Calculated properties

monoclinic Gd2MoO6, (42-1) facet, on: anion, u: Mo 0.7
functional: r²SCAN+U with 0.7 eV on Mo
adsorption energy of H on an anion: -0.87 eV

monoclinic Ba2F10Mg3 (C2/m, monoclinic), (100) facet
functional: r2SCAN
surface energy: 0.7 J/m2

hexagonal In2Yb (P63/mmc, hexagonal)
functional: r²SCAN+rVV10
density: 8.70 g/cm³
energy above competing phases: -40 meV/atom
cohesive energy: 3.10 eV/atom
states at Fermi level: 0.34 per eV per atom

tetragonal AlZr2 (I4/mcm, tetragonal), (001) facet
functional: r2SCAN
surface energy: 1.9 J/m2

monoclinic AlB2BiO6 (C2, monoclinic)
functional: HSEsol
formation energy: -2.4 eV/atom

monoclinic Cl6Mg (C2/m, monoclinic)
functional: r²SCAN+rVV10
bulk modulus: 18 GPa

monoclinic O4PbZr (P2/c, monoclinic), (110) facet
functional: r²SCAN+rVV10
surface energy: 1.4 J/m2

Hf2ZrAs (Cmcm), (130) surface
functional: RPBE
adsorption energy of whole CO in RPBE: -3.30 eV

Y16Mo15O48Se (P-1)
functional: r²SCANh
band gap by r2SCANh: 0.88 eV

pyrochlore Lu2O7Ru2
functional: r²SCAN+U
formation energy: -2.4 eV/atom

trigonal Cd5Cl6MgP2 (P-3m1, trigonal)
functional: r²SCAN+rVV10
density: 4.11 g/cm³
energy above competing phases: 13 meV/atom
cohesive energy: 2.81 eV/atom

rhombohedral As2O8PbSr2 (R-3m, rhombohedral)
functional: r2SCAN
calculated band gap: 4.5 eV

trigonal Zr3C2H (P-3m1, trigonal)
functional: r2SCAN
remark: the magnetic order is undecided
largest atomic moment: 0.09 μB
magnetisation: 0.09 T
size of the spin polarisation at Fermi level: 50 %

Be2Sn2As3P (C2)
functional: r²SCAN+rVV10
formation energy: -0.3 eV/atom

rhombohedral La2Rh7 (R-3m, rhombohedral)
functional: r2SCAN
volume: 18 Å³/atom
experiment: La2Rh7 (P63/mmc): volume 17.63 Å³/atom (diffraction)

Hg2CdTe2S (Imm2)
functional: r²SCAN+rVV10
density: 7.09 g/cm³
energy above competing phases: 61 meV/atom
cohesive energy: 2.13 eV/atom

rhombohedral CoFe8 (R-3, rhombohedral)
functional: r2SCAN
remark: 30% if the elements aren't told apart
share of the equilibrium shape on its main form of face: 18 %

alpha-CNb2 (Pnma, orthorhombic), (011) facet
functional: RPBE
adsorption energy of H by RPBE: -1.04 eV

tetragonal In6Ir (P4/mmm, tetragonal), (103) facet
functional: r2SCAN
surface energy: 0.5 J/m2

orthorhombic Cd3Se2Te (Imm2, orthorhombic)
functional: r2SCAN
density: 5.60 g/cm³
cohesive energy: 2.45 eV/atom

Rb3Br2Cl (P4/mmm), (110) surface
functional: band alignment in G0W0 (on r²SCAN's bands)
ionisation energy by G0W0 at the most stable face: 7.62 eV
electron affinity by G0W0: 0.40 eV

trigonal Fe2Si (P-3m1, trigonal)
functional: r2SCAN
formation energy: -0.2 eV/atom
experiment: Fe2Si (phase not stated): formation enthalpy -77.9 kJ/mol, or -0.269 eV/atom

monoclinic F5GeV (C2/c, monoclinic)
functional: r2SCAN
remark: the magnetic order is undecided
magnetic moment: 0.3 μB/atom

HfZrN (P3m1), (10-11) surface
functional: the study of adsorption in HSE06+D4 (starting from r²SCAN's structures)
remark: on one of two sides that nearly tie
adsorption energy of H by HSE06+D4: -1.61 eV

Ba2BiScO6 (Fm-3m), (110) surface
functional: the study of adsorption in HSE06 (starting from r²SCAN's structures)
adsorption energy of H by HSE06: -2.40 eV

monoclinic Gd4N2S3 (C2/m, monoclinic)
functional: r2SCAN
calculated band gap: 1.6 eV

orthorhombic ErNaO6Ti2 (Pmn21, orthorhombic)
functional: r2SCAN
volume: 11 Å³/atom

orthorhombic CaIn4Pd (Cmcm, orthorhombic)
functional: r²SCAN+rVV10
shear modulus: 29 GPa
Young's modulus: 75 GPa

monoclinic GaK3S3 (P21/c, monoclinic)
functional: HSE06
formation energy: -1.2 eV/atom

monoclinic B2Ni5 (C2/c, monoclinic), (20-1) facet, NM calculation
functional: RPBE
work function: 5.0 eV

monoclinic O5Sc2Sr2 (C2/m, monoclinic)
functional: r²SCAN+rVV10
volume: 14 Å³/atom

Lu2W3O12 (Pbcn), pH: 7
functional: a Pourbaix diagram (r²SCAN, with tabulated energies of ions and oxides)
driving force to decompose in water at pH 7 and 1.23 V: 0.04 eV per atom
share of its atoms other than O and H that dissolve or leave as gas at pH 7 and 1.23 V: 100 %
volume of the solids with oxygen that it turns into at pH 7 and 1.23 V, over its own: 0.0